Calculations on triclinic K8Hf4(O2)F22 in #2 with r2SCAN+rVV10 yield a V/N of 14.1 A^3/atom. With r2SCAN meta-GGA, we obtain for NaBe6Al4SbO15 in R3m a V/N of 8.7 A^3/atom. Calculations on triclinic TeSe in #1 with r2SCAN+rVV10 yield a net spin moment of 0.00 μB/atom. Calculations on 1T-TaSe2 with r2SCAN meta-GGA yield a ratio of the second-largest to the largest principal plasma energy of 1, a solar absorptance of a flat surface of 54 %, a visible light transmittance of a film 10 nm thick of 68 %, a plasmonic quality factor −ε_1/ε_2 at 633 nm of 0.22, a reflectivity at 633 nm of 49 % and a polarization contrast in reflectance at 633 nm of 37 points. Calculations on the (201) surface of YFeB2 in Pnma with r2SCAN meta-GGA yield a surface energy γ of 1.92 J m-2. With r2SCAN's bands fitted to HSE06's (with spin-orbit coupling), we obtain for cubic Sc4C3 in #220 an E_g used (HSE06+SOC) of 1.04 eV. Calculations on tetragonal LiAl(CN2)2 in #122 with B3LYP yield an optical dielectric constant of 2.75, a frequency of the lowest Γ-point optical mode of 66 cm⁻¹ and a maximum zone-center phonon frequency with LO-TO splitting of 2314 cm⁻¹. With r2SCANh, we obtain for triclinic Ni3MnO6 in #2 a theoretical minimum direct energy gap of 1.82 eV, a density of 5.96 g/cm³ and a formation energy with respect to competing phases of 24 meV per atom. With r2SCAN meta-GGA, we obtain for Th4CN3 in Pm-3m a width of the spectral range with hyperbolic behavior of 0.00 eV, a CIELAB chroma of 23, a CIE L* of 59, an a* value of 12, a CIE b* of 19 and a minimum plasma frequency over polarization directions of 5.38 eV. With HSE06 hybrid DFT, we obtain for orthorhombic GdAl(BO3)2 in #72 (temperature: 300) a τ_4ph⁻¹/τ_tot⁻¹ for heat-carrying phonons at T = 300 K (HSE06, Boltzmann equation) of 7.0 % and a phonon mean free path at 50% cumulative lattice thermal conductivity at 300 K (BTE, HSE06) of 21.8 nm. Calculations on orthorhombic LiC6 in #65 with r2SCAN meta-GGA yield a ρ_ph(300 K) along the best-conducting direction (r2SCAN) of 3.95 uOhm cm. Calculations on BaSr3Si2O8 in P-1 with r2SCAN meta-GGA yield a formation energy with respect to competing phases of 7 meV per atom. Calculations on the (331) facet of half-Heusler HfNiSn in #216 (non-spin-polarized) with r2SCAN meta-GGA (remark: may be polar) yield a surface energy γ of 2.17 J m-2. With r2SCAN meta-GGA, we obtain for the (010) surface of SrGa2O4 in P21/m an ionisation energy of 5.04 eV. With r2SCAN meta-GGA, we obtain for rhombohedral Mg2AlC in #166 a formation energy from the elements of -0.05 eV atom⁻¹. Calculations on the (100) facet of monoclinic NaMg2BiSe in #14 with r2SCAN+rVV10 yield a surface energy γ of 0.34 J m-2. Calculations on gamma-InSe (bands: hse06, direction: fastest, kelvin: 300, field: 20, length: 50) with ensemble Monte Carlo (on r2SCAN's valleys corrected by HSE06) yield an electron peak velocity v_peak of 1.38 10⁷ cm/s, an electric field to reach 90% of the maximum electron drift velocity of 11 kV/cm, a field E_p at the maximum of the electron velocity-field characteristic of 16 kV/cm, a percentage fall in electron velocity from its maximum on doubling the field of 33 %, an electron drift velocity v_d at E = 20 kV/cm of 1.32 10⁷ cm/s and an electron ⟨E⟩ at 20 kV/cm of 0.263 eV. With HSE06 with spin-orbit coupling where it matters, averaged at 300 K, over all directions, we obtain for monoclinic ZrSeS2 in #11 (carriers: holes) an average effective mass of holes with the HSE06 hybrid functional of 0.48 m_0. Calculations on TlBi in P21/m with r2SCAN+rVV10 yield a theoretical energy gap of 0.00 eV. With r2SCAN meta-GGA, we obtain for Mn5Si3-type Ti5Si3 (spin-orbit: if heavy) a r2SCAN square-wire resistivity ρ (w = 8 nm, T = 300 K, any SOC correction included) of 38.5 uOhm cm. Calculations on rhombohedral PbPoS3 in #161 with r2SCAN+rVV10 yield a theoretical energy gap of 0.95 eV. With DFT (PBEsol), we obtain for rhombohedral Mg13Se7S6 in #148 a V/N of 18.9 A^3/atom. With HSE06 hybrid DFT, we obtain for tetragonal GaBF4 in #121 a N_v*K* (electrons, HSE06) of 4, an effective mass m* of electrons along the axis of smallest mass from the HSE06 hybrid functional of 0.88 m_0, a largest principal electron effective mass (HSE06) of 0.89 m_0, a minimum vertical separation between the two lowest conduction bands near the CBM (HSE06) of 1.24 eV, an assured electron Fermi-surface complexity factor N_v*K* at the HSE06 level of 4 and an assured HSE06 electron DOS effective mass of 2.24 m_0. With r2SCAN, from the Fermi surface, we obtain for orthorhombic Ir3Si4 in #62 an average plasma frequency of 3.38 eV. Calculations on monoclinic BaMoO4 in #14 with r2SCAN+U yield a net spin moment of 0.00 μB/atom. Calculations on cubic MgZrFe4 in #216 with r2SCAN meta-GGA yield a net spin moment of 1.33 μB/atom. Calculations on tetragonal V5ReSi2 in #115 with r2SCAN meta-GGA yield a shear elastic modulus of 140 GPa and a modulus of elasticity of 351 GPa. Calculations on tetragonal RbNbO3 in #99 with r2SCAN meta-GGA yield an optical dielectric constant of 3.89, a frequency of the lowest Γ-point optical mode of 114 cm⁻¹, a maximum zone-center phonon frequency with LO-TO splitting of 914 cm⁻¹ and an average frequency of the IR-active modes of 176 cm⁻¹. Calculations on trigonal HgAs2O6 in #162 (temperature: 300, grain: 50, mass of: Hg, mass: 24.0) with Boltzmann equation in PET-MAD, on a structure that the potential relaxed and DFT didn't, with Hg's mass set to 24 yield an average κ_L at 300 K (MLIP, BTE, one element's mass modified) of 13.71 W/(m·K), a lattice thermal conductivity along the most conductive direction at 300 K from the Boltzmann transport equation (machine-learned potential, atomic mass of one element changed) of 17.85 W/(m·K), a phonon thermal conductivity κ_ph in the lowest-κ direction at 300 K, from the Boltzmann equation with an ML potential and a modified mass for one element of 5.44 W/(m·K), a κ_L,max/κ_L,min at 300 K with the mass of one element altered (MLIP, BTE) of 3.28, a mean lattice thermal conductivity κ_l at 300 K from Boltzmann transport using an ML potential, with all elements monoisotopic and one assigned a different mass of 13.73 W/(m·K) and a phonon ⟨Γ/ω⟩ at 300 K (MLIP, BTE, modified mass for one element) of 1.28 %. Calculations on double perovskite Ca3WO6 with r2SCAN+U yield a V/N of 12.8 A^3/atom. In the lab, it shows a volume of 12.91 Å³/atom (diffraction). Calculations on the (0001) facet of rhombohedral In3TaS2 in #160 with r2SCAN+rVV10 yield a surface energy γ of 0.52 J m-2. With r2SCAN+DMFT at 600 K with a fixed double counting, we obtain for tetragonal KFe2P2 in #139 (double counting: fixed, bands: r2scan, kelvin: 600) a relative change in ρ at one-tenth of the assumed scattering rate of 56 %.